Simulation summary

rock-salt tin antimonide, +1% uniaxial strain parallel to [111]
functional: GGA-PBE
energy relative to the unstrained cell: 0.243 meV/atom

Pb2TiSnO6 (space group I4mm)
functional: GGA-PBEsol
mean electron mass: 0.32 electron masses

V2Se5 (space group I4/mmm)
functional: GGA-PBEsol
volume: 33.4 Å³ per atom

ordered Ge0.625Si0.375 (space group P3m1), (0001) plane strained biaxially by -1.2%
functional: GFN1-xTB (tight binding)
calculated smallest direct gap: 0.378 eV

In6GaP5As2 (space group I4mm), +2.4% (001) biaxial strain, out-of-plane dimension fixed
functional: GGA-PBEsol
remark: doubtful: the average over energy may be far from the value at the Fermi level itself, and can even change the other way
density of states within about 0.4 eV of the Fermi level: 0.468 states/eV per atom

BaSrHf2O6 (space group P4/mmm), (001) plane strained biaxially by -1%
functional: revTPSS
mean electron mass: 0.47 electron masses

Sr2Ni6Au3 (space group R-3c)
functional: GGA-PBE
energy of formation: 0.02 eV per atom

CoPd (space group Pm-3m)
functional: revPBE
density of states within about 0.2 eV of the Fermi level: 1.683 states/eV per atom
mean Fermi velocity: 2.321 10⁵ m/s
spin polarisation near the Fermi level: -88.82 %
largest spin moment on one atom: 2.053 μB
experiment: CoPd (phase not stated): ordered moment = 2 μB (for Co, neutron diffraction)

Ca3NiTaO7 (space group I4mm)
functional: r²SCAN
largest spin moment on one atom: 1.050 μB

hcp copper (space group P63/mmc), (11-20) plane strained biaxially by +1.2%
functional: WC
volume: 11.7 Å³ per atom
experiment: unstrained Cu (Fm-3m): volume = 11.81 Å³/atom (diffraction)

ordered In0.5Sc0.5N (space group R3m)
functional: PET-MAD-S 1.6+D3(BJ) (machine-learned potential)
energy relative to the P-4m2 order: -2.965 meV/atom

B2 TiCo (space group Pm-3m)
functional: TPSS
net moment: 0.46 μB per atom

Sr2HfSnO6 (space group C2/m), under an applied pressure of 8 GPa
functional: GGA-PBEsol
remark: without LO-TO splitting
top optical phonon: 834 cm⁻¹

CaHCl (space group P63/mmc)
functional: GGA-PBEsol
volume: 16.4 Å³ per atom
experiment: CaHCl (P4/nmm): volume = 16.96 Å³/atom (diffraction)

chalcopyrite magnesium germanium diarsenide
functional: PBE0@PBE
calculated smallest direct gap: 2.041 eV

GaAl2InO6 (space group R3), +1.5% shear strain between [1-100] and [0001]
functional: HSE06@PBE
calculated smallest direct gap: 5.114 eV

Li8VO6 (space group R-3), +2.25% (0001) biaxial strain, out-of-plane dimension fixed
functional: GGA-PBEsol
remark: doubtful
spin polarisation near the Fermi level: 99.70 %

PbSiCl6 (space group C2), -1.2% uniaxial strain parallel to [100]
functional: PBE+D3(BJ)
mean electron mass: 1.58 electron masses

MgNiFe4O8 (space group R3m), (0001) plane strained biaxially by -0.8%
functional: r²SCAN
remark: not the ground state
largest spin moment on one atom: 4.150 μB
energy relative to the unstrained cell: 1.492 meV/atom
mean in-plane stress, positive in tension: -2.592 GPa

tetragonal tungstia (space group P4/ncc), (100) plane strained biaxially by -1.5%
functional: PET-OMAD-S (machine-learned potential)
energy relative to the unstrained cell: 4.200 meV/atom
mean in-plane stress, positive in tension: -3.396 GPa

In3Al3PAs5 (space group P3m1)
functional: PET-OMat-S+D3(BJ) (machine-learned potential)
elastic constant C44: 27.04 GPa
Poisson's ratio (Hill average): 0.292
Vickers hardness (empirical estimate): 4.638 GPa
longitudinal speed of sound in a polycrystal: 4.771 km/s
transverse speed of sound in a polycrystal: 2.587 km/s
elastic Debye temperature: 293.7 K

La3AgSiS7 (space group P63), -2.25% uniaxial strain parallel to [0001]
functional: HSE
calculated band gap: 2.79 eV

YGaN2 (space group P-4m2), -1.5% uniaxial strain parallel to [001]
functional: GGA-PBE
calculated band gap: 0.37 eV

Pb3SnRu2O9 (space group P4/mmm), (100) plane strained biaxially by -2%
functional: PET-OMat-S (machine-learned potential)
volume: 12.9 Å³ per atom